Computed values

* geikielite (MgTiO3) (space group R-3): PBEsol0 computed smallest direct gap 6.001 eV; vs expt.: band gap = 3.7 eV (298 K)
* 15R-ZnS (space group R3m): PET-MAD-S 1.6 (machine-learned potential) volume 19.6 Å³ per atom; vs expt.: volume = 19.85 Å³/atom (15-layer polytype, diffraction)
* trigonal PbSiGe2 (space group P3m1): rev-vdW-DF2 density of states within about 0.2 eV of the Fermi level 0.140 states/eV per atom
* graphite (C) (space group P63/mmc), -1% biaxial strain in the (0001) plane: DFT (LDA) lowest optical phonon at the zone centre (negative if imaginary) 44.55 cm⁻¹
* Mg7SeTe6 (space group R-3m): PET-OMAD-S (machine-learned potential) shear modulus (Hill average) 30.88 GPa, Young's modulus (Hill average) 76.80 GPa, elastic constant C11 87.71 GPa, elastic constant C12 28.40 GPa, elastic constant C13 32.22 GPa, elastic constant C33 87.69 GPa
* orthorhombic lanthanum nickel oxide La2NiO4 (space group Fmmm), -1.2% isotropic strain within the (110) plane: DFT (PBEsol) lattice constant a 5.484 Å, lattice constant b 5.347 Å, lattice constant c 12.27 Å, density 7.397 g/cm³, mean distance to the nearest neighbour 2.097 Å, shortest distance from Ni to its first shell of neighbours 1.915 Å; vs expt.: unstrained La2NiO4 (Fmmm): density = 7.02 g/cm³ (powder, 298 K, from literature cell parameters, X-ray density)
* ordered AlSe0.5S0.5, nanosheet: MACE-MPA-0 (machine-learned potential) (remark: without LO-TO splitting) highest zone-center phonon 423 cm⁻¹
* hexagonal Ta-Sn compound Ta2Sn (space group P63/mmc): DFT (PBEsol) density of states within about 0.2 eV of the Fermi level 0.825 states/eV per atom
* monoclinic sodium titanium manganese oxide Na2Ti7Mn2O19 (space group C2/m): PBE+U formation energy -2.99 eV per atom
* trigonal ordered Ga0.5Al0.5N (space group P3m1): DFT (PBEsol) lattice constant a 3.146 Å, lattice constant c 5.096 Å, density 4.741 g/cm³, mean distance to the nearest neighbour 1.909 Å, shortest distance from Ga to its first shell of neighbours 1.933 Å, longest distance from Ga to its first shell of neighbours 1.960 Å
* hexagonal GaBN2 (space group P-6m2): rev-vdW-DF2 lowest optical phonon at the zone centre (negative if imaginary) -216.1 cm⁻¹
* rhombohedral sodium silver tantalum oxide NaAgTa2O6 (space group R3): DFT (PBE) formation energy -2.41 eV per atom
* rhombohedral scandium gallium bismuth oxide ScGaBi2O6 (space group R3), +0.8% strain applied along the [11-20] axis: DFT (PBE) lattice constant c 14.31 Å, density 7.788 g/cm³, mean distance to the nearest neighbour 2.072 Å, shortest distance from Sc to its first shell of neighbours 2.054 Å, longest distance from Sc to its first shell of neighbours 2.233 Å, mean transverse strain -0.263 %
* orthorhombic platinum palladium silicide PtPdSi2 (space group Pmn21), -1.5% strain applied along the [100] axis: DFT (PBE) density of states within about 0.2 eV of the Fermi level 0.286 states/eV per atom, energy relative to the unstrained cell 0.949 meV/atom, uniaxial stress, positive in tension -1.309 GPa
* moganite (silicon dioxide), -1% strain applied along the [001] axis: non-SCC DFTB (tight binding) energy relative to the unstrained cell 0.187 meV/atom, uniaxial stress, positive in tension -0.490 GPa
* orthorhombic aluminium niobate (space group Cmmm): MACE-MPA-0 (machine-learned potential) shear modulus (Hill average) 99.05 GPa, Young's modulus (Hill average) 254.6 GPa, Poisson's ratio (Hill average) 0.285, longitudinal speed of sound in a polycrystal 8.326 km/s, transverse speed of sound in a polycrystal 4.563 km/s, elastic Debye temperature 687.4 K